First-principles data

[DFT-r2SCAN] Au2PbBi (space group Amm2): mean atomic volume = 24.3 Å³/atom
[DFT-r2SCAN] NbVCoPt (space group Pmmm, No. 47): mean atomic volume = 14.2 Å³/atom
[DFT-r2SCAN] Fe4SnP12 (space group Im-3): mean atomic volume = 14.1 Å³/atom
[r2SCAN+U] BaCaMnF7 (space group P2_1/c, No. 14): mean atomic volume = 14.3 Å³/atom
[DFT-r2SCAN] Sc2Fe2Ga2C (space group C2/m, No. 12): mean atomic volume = 14.9 Å³/atom
[DFT-r2SCAN] Y2AuAl8 (space group P4/mmm): mean atomic volume = 18.9 Å³/atom
[DFT-r2SCAN] Th3NbN6 (space group Cmc2_1, No. 36): mean atomic volume = 16.2 Å³/atom
[r2SCAN+U] Mn3NpO6F2 (space group C2/m, No. 12): mean atomic volume = 12.3 Å³/atom
[DFT-r2SCAN] Y2ScAlS6 (space group R3): mean atomic volume = 21.8 Å³/atom
[DFT-r2SCAN] La3Ga4Ge2 (space group C2/m, No. 12): mean atomic volume = 23.6 Å³/atom
[r2SCAN+rVV10] ordered Ta0.5Nb0.5Se2 (space group P-6m2, No. 187): mean atomic volume = 22.3 Å³/atom
[DFT-r2SCAN] Na2Mn2SnS6 (space group C2/m, No. 12): mean atomic volume = 21.2 Å³/atom
[r2SCAN+rVV10] ordered Na0.6Li0.4I0.6Br0.4 (space group I4/mmm, No. 139): mean atomic volume = 29.6 Å³/atom
[DFT-r2SCAN] Zr6Ni2N (space group C2/m, No. 12): mean atomic volume = 18.0 Å³/atom
[r2SCAN+U+rVV10] Rb2MoCl6 (space group R-3m, No. 166): mean atomic volume = 27.1 Å³/atom
[r2SCAN+rVV10] BaS3 (space group Aea2, No. 41): mean atomic volume = 27.8 Å³/atom [experiment: BaS3 (P21212): volume 24.16 Å³/atom (diffraction)]
[r2SCAN+rVV10] Rb2RuBr4Cl2 (space group C2/m, No. 12): mean atomic volume = 29.5 Å³/atom
[DFT-r2SCAN] Ti4InC2 (space group R-3m, No. 166): mean atomic volume = 14.2 Å³/atom
[DFT-r2SCAN] TiV2Ru (space group Immm, No. 71): mean atomic volume = 13.9 Å³/atom
[DFT-r2SCAN] TiNbVSn (space group F-43m, No. 216): mean atomic volume = 17.3 Å³/atom
[DFT-r2SCAN] Nb5CrRu10B4 (space group P4/m): mean atomic volume = 13.0 Å³/atom
[DFT-r2SCAN] Cs2RuTe3O12 (space group R-3m, No. 166): mean atomic volume = 14.7 Å³/atom
[r2SCAN+rVV10] C9H9ClO3 (space group P21): mean atomic volume = 9.8 Å³/atom [experiment: volume 10.29 Å³/atom (122 K, diffraction)]
[r2SCAN+rVV10] C6H16Cl4N4Pt (space group P2_1/c, No. 14): mean atomic volume = 10.7 Å³/atom [experiment: volume 11.09 Å³/atom (150 K, diffraction)]